Task: estimate the r2SCAN meta-GGA result for Ba7LaTa15TcO48 in P3.
Answer: K_0 101 GPa

Task: estimate the RPBE result for the (0001) surface plane of Sr-Ni compound Sr3Ni4 in No. 164.
Answer: RPBE ΔE_ads(*H) -0.52 eV, CO adsorption energy using the revised PBE functional of Hammer, Hansen and Nørskov -0.43 eV and RPBE adsorption energy difference ΔE_H − ΔE_CO -0.09 eV

Q: What does r2SCAN meta-GGA give for the Th-Ag-Bi compound Th5Ag2Bi in No. 140?
A: The net magnetic moment μ is 0.00 μB/atom.

Task: estimate the r2SCANh result for Cd6Cu12Si5As2Te11S12 in No. 1.
Answer: net magnetic moment μ 0.00 μB/atom

Q: What does r2SCAN+rVV10 give for zinc-blende iron monocarbide?
A: The ρ is 6.05 g/cm3, the E_compound − E_competing phases is 626 meV per atom and the cohesive energy (E_coh) is 5.69 eV/atom.

Task: estimate the r2SCAN+rVV10 result for As6S5 in No. 1.
Answer: E_compound − E_competing phases 24 meV per atom

Q: What does r2SCAN meta-GGA give for rubidium hafnium zirconium nitride (RbHf2Zr2N5) in No. 166?
A: The calculated band gap is 0.00 eV.

Task: estimate the r2SCAN meta-GGA result for the (001) surface plane of Ta-Re-Au compound Ta2ReAu in No. 129 (slab: large).
Answer: E_ads(H) from r2SCAN -0.16 eV

Task: estimate the DD-RSH-CAM with spin-orbit coupling result for Be2Cu3B3Te8 in No. 7.
Answer: calculated difference between the lowest direct and fundamental band gaps (E_dir − E_g) in DD-RSH-CAM 0.06 eV

Task: estimate the HSE06 hybrid DFT result for Y3SbTe6 in No. 12.
Answer: calculated min. direct gap 2.00 eV and calculated band-gap energy (incl. SOC) 1.47 eV

Q: What does r2SCAN meta-GGA give for titanium lead oxide (Ti2PbO) in No. 63?
A: The net magnetic moment μ is 0.07 μB/atom.

Task: estimate the HSE06 hybrid DFT result for CdAg2SiSe3S in No. 8.
Answer: calculated band gap 1.52 eV

Task: estimate the HSE06+D3 result for B5As4P in No. 160.
Answer: net magnetic moment μ 0.00 μB/atom

Q: What does r2SCAN with the RPA's correction give for V_Mo⁰ in Ti-Mo-Sn compound Ti5MoSn3 in No. 193?
A: The RPA-corrected molybdenum vacancy formation energy is 0.22 eV.

Task: estimate the r2SCAN meta-GGA result for Al4CaSr6O12Te in No. 123.
Answer: r2SCAN high-frequency relative permittivity 3.91

Q: What does HSE06 hybrid DFT give for Sm4(HO2)(SeO3)4(OH)3·4H2O in P1 (remark: 4f levels left out)?
A: The calculated band gap is 5.57 eV.

Q: What does the RPA on parting layers (on PBEsol's orbitals, with r2SCAN+D4's spacing and relaxation) give for Mo3AlSi2ON8H3 in No. 8?
A: The exfoliation energy per unit area at the RPA level is 49.1 meV/Å^2.

Q: What does r2SCAN+rVV10 give for the Pt2SbP7F24 (10-11) surface in No. 160?
A: The surface energy σ is 0.12 J/m^2.

Q: What does r2SCAN meta-GGA give for CsCl-type IrTm (non-spin-polarized)?
A: The volume is 18.9 A^3/atom.
In the lab, IrTm (Pm-3m) shows a volume of 18.85 Å³/atom (diffraction).

Q: What does r2SCAN+rVV10 give for V_I⁰ in tetragonal AuCsI3 perovskite?
A: The M_tot(with vacancy) − M_tot(pristine) is 1 Bohr magnetons.

Q: What does r2SCAN+rVV10 give for TiCuCsSeS2 in No. 4?
A: The net magnetic moment μ is 0.00 μB/atom.

Q: What does r2SCAN meta-GGA give for RbCsP2S6 in No. 59?
A: The net magnetic moment μ is 0.00 μB/atom.

Q: What does r2SCAN meta-GGA give for the (010) surface of HgZn2Se3 in Cc (remark: on (010), C next to Zn, H to Se and Zn)?
A: The r2SCAN E_act for CH4_ads dissociation is 2.11 eV, the energy barrier for dissociating gaseous CH4 on the surface (r²SCAN) is 2.02 eV and the r2SCAN transition-state energy for CH4 dissociation is 2.02 eV.

Q: What does r2SCAN meta-GGA give for indium(I) chloride in No. 63?
A: The ρ is 4.23 g/cm3, the E_compound − E_competing phases is 0 meV per atom and the cohesive energy (E_coh) is 2.82 eV/atom.
Experimentally, InCl (Cmcm) has a density of 4.18 g/cm³ (red form). Experimentally, InCl (P213) has a cohesive energy of 2.95 eV per atom.